Computed values

Q: What does rVV10 give for molybdenum rhenium selenide (MoReSe4) [P-6m2]?
A: The net magnetic moment is 0.10 μB per atom.

Q: What does DFT (PBEsol) give for titanium tungsten oxide (TiWO5) [Pmn21] (+2.4% shear, axes [100] and [001])?
A: The calculated smallest direct gap is 1.374 eV.

Q: What does PET-OMat-S (machine-learned potential) give for titanium cobalt nickel silicide (TiCoNiSi6) [P3m1] (+1.5% shear, axes [0001] and [11-20])?
A: The energy relative to the unstrained cell is 0.850 meV/atom and the shear stress is 1.289 GPa.

Task: estimate the DFT (PBEsol) result for Zn4Te2SSe [Amm2].
Answer: mean electron effective mass 0.11 electron masses

Q: What does PBE+D3 give for Cd2PI [R3m] (-0.5% biaxial strain parallel to (0001)) (remark: doubtful: the gap is so narrow that the bands may be crossed or inverted)?
A: The calculated smallest direct gap is 0.049 eV.

Task: estimate the DFT (PBE) result for indium aluminum selenide (InAlSe3) [P63/mmc].
Answer: volume 25.0 Å³ per atom

Q: What does DFT (r2SCAN) give for lanthanum ruthenium silicide (LaRu3Si2) [P6/mmm] ((0001) in-plane biaxial strain of +4.5%, no out-of-plane cell relaxation)?
A: The density of states within about 0.2 eV of the Fermi level is 0.837 states/eV per atom.

Task: estimate the PET-OMat-S (machine-learned potential) result for Mn2NiGaAl4 [Pmmm].
Answer: formation energy -0.26 eV per atom

Task: estimate the DFT (PBE) result for HfTiNb2N4 [P2/m].
Answer: density of states within about 0.2 eV of the Fermi level 0.395 states/eV per atom

Task: estimate the GLLB-SC result for Al6As5Sb [P3m1] (+1% biaxial strain parallel to (0001)).
Answer: hole mass (harmonic mean over directions) 0.311 m_e

Q: What does rVV10 give for ordered W0.5Mo0.5Te2 [Pmma] (+1% uniaxial deformation along [001])?
A: The volume is 26.8 Å³ per atom.

Task: estimate the DFT (PBE) result for ordered Ge0.5Si2.5N4 [Pm] (-0.75% biaxial strain parallel to (001)).
Answer: mean electron effective mass 0.47 electron masses

Task: estimate the PBE+D3(BJ) result for ScBP2 [P-3m1] (+1.5% uniaxial deformation along [0001]).
Answer: volume 14.0 Å³ per atom

Task: estimate the GFN1-xTB (tight binding) result for indium phosphide (InP) (under uniaxial strain of +2.4% in the [001] direction, other dimensions fixed) (remark: without LO-TO splitting).
Answer: highest zone-center phonon frequency 320 cm⁻¹
Experiment gives unstrained InP (zincblende, F-43m) a highest zone-centre phonon of 308.2 cm⁻¹ (4.2 K, quoted from earlier work).

Task: estimate the DFT (PBEsol) result for hafnium zirconium niobium oxide (Hf2ZrNbO8) [Pmm2] (-1% biaxial strain parallel to (001)).
Answer: longest distance from O to its first shell of neighbours 2.616 Å and strain normal to the (001) plane 0.495 %

Q: What does PBE+U give for potassium strontium manganese fluoride (K2SrMn2F8) [R-3m]?
A: The lattice constant a is 6.392 Å and the lattice constant c is 20.72 Å.

Q: What does DFT (PBEsol) give for cobalt platinum palladium silicide (CoPtPd2Si4) [Pm] (-2% uniaxial deformation along [010])?
A: The calculated band gap is 0.00 eV.

Q: What does DFT (PBE) give for Hf4C3N [R-3m]?
A: The density of states within about 0.2 eV of the Fermi level is 0.152 states/eV per atom.

Q: What does PBE+D3(BJ) give for 3R-niobium diselenide [R3m] (-3% biaxial strain parallel to (0001))?
A: The density of states within about 0.2 eV of the Fermi level is 0.819 states/eV per atom, the mean Fermi velocity is 2.660 10⁵ m/s, the energy relative to the unstrained cell is 24.65 meV/atom and the mean in-plane stress, positive in tension is -6.341 GPa.

Q: What does DFT (r2SCAN) give for lithium silver chloride (LiAgCl2) [R-3m] (-2% uniaxial deformation along [0001])?
A: The mean electron effective mass is 0.41 electron masses.

Task: estimate the optB88-vdW result for ordered W0.25Mo0.75Se2 [P-6m2] (remark: doubtful: it includes the strain energy of another functional's geometry).
Answer: formation energy -0.62 eV per atom

Task: estimate the DFT (PBEsol) result for Ba2NbTiO6 [P4/mmm] (+2.25% shear strain between [100] and [001]) (remark: without LO-TO splitting).
Answer: highest zone-center phonon frequency 670 cm⁻¹

Q: What does DFT (PBEsol) give for lonsdaleite germanium (-1.2% biaxial strain parallel to (0001))?
A: The lowest optical phonon at the zone centre (negative if imaginary) is 46.28 cm⁻¹.

Q: What does GFN1-xTB (tight binding) give for Ti3CN2 [C2/m] (C2/m configuration)?
A: The transverse speed of sound in a polycrystal is 4.641 km/s and the elastic Debye temperature is 730.6 K.